Computed values

Crystal, Symmetry, Case, Theory, Cell volume per atom [A^3/atom], experimental value
MgS, F-43m, -, HSE06, 22.6, MgS (Fm-3m): volume 17.61 Å³/atom (diffraction)
KSeO4, P-1, -, PBE0, 18.2, -
beta1-trinickel silicide, -, -1% uniaxial strain parallel to [110], HSE06, 10.3, -
lanthanum platinum germanide (LaPtGe3), I4mm, -, r2SCAN+SOC, 20.3, -
BaBiO3 (barium bismuthate), P-1, -, SevenNet-l3i5 (machine-learned potential), 17.2, BaBiO3 (C2/m): volume 16.35 Å³/atom (diffraction)
GaAlNP, R3m, -1% biaxial strain parallel to (0001), TM, 15.2, -
magnesium platinum arsenide (MgPt5As), P4/mmm, -, r2SCAN+D3(BJ), 15.6, -
SiSe2 (silicon diselenide), I-42d, +2.4% biaxial strain parallel to (001), WC, 25.8, unstrained SiSe2 (Ibam): volume 28.28 Å³/atom (diffraction)
Nb-Zn-Pt compound NbZn3Pt4, I4/mmm, -, PET-OMat-S (machine-learned potential), 15.3, -
barium magnesium cadmium antimonide (BaMgCdSb2), F222, -, HSE06, 30.9, -
V-Mn compound V2Mn3, I4/mmm, -, PET-OMat-S (machine-learned potential), 11.7, -
Ti6PdAu, Pm-3, -, r2SCAN, 16.3, -
ordered HgSe0.5Te0.5, R3m, -, PBEsol, 31.6, -
CsCl-type PdLi, -, -, AM05, 12.7, volume 13.19 Å³/atom (diffraction)
ScPt2Pd, P4/mmm, -, HSE06, 15.7, -
ScGa3, Fm-3m, -, r2SCAN+SOC, 18.2, ScGa3 (Pm-3m): volume 17.17 Å³/atom (diffraction)